Computed values

With r2SCAN+U, we obtain for Rb2MnV2O7 (C2/m) a V/N of 16.5 Å³/atom.
With r2SCAN+rVV10, we obtain for SbSeI (Pnma) a net spin moment of 0.00 Bohr magnetons per atom.
Calculations on Y4Fe3O12 (P-1) with r2SCAN+U yield a formation enthalpy of -2.75 eV atom⁻¹.
Calculations on antiperovskite AuCa$_3$N with r²SCAN yield a V/N of 22.2 Å³/atom. Experiment gives AuCa3N (Pm-3m) a volume of 22.42 Å³/atom (diffraction).
With GGA-PBE, we obtain for Bi4MnS7 (C2/m) a net spin moment of 0.00 Bohr magnetons per atom.
With GGA-PBE, we obtain for Ni7Cu2Al5 (R-3m) a net spin moment of 0.00 Bohr magnetons per atom.
Calculations on Ti$_2$Rb$_2$O$_5$ (C2/m) with r²SCAN yield a ρ$_{calc}$ of 3.85 g/cm^3, a decomposition energy (negative if stable) of -19 meV atom⁻¹ and a cohesive energy (E$_{coh}$) of 5.69 eV atom⁻¹.
With r²SCAN, we obtain for MoNb$_2$K$_2$O$_9$ (P1) a ρ$_{calc}$ of 4.58 g/cm^3, a decomposition energy (negative if stable) of 54 meV atom⁻¹ and a cohesive energy (E$_{coh}$) of 5.82 eV atom⁻¹.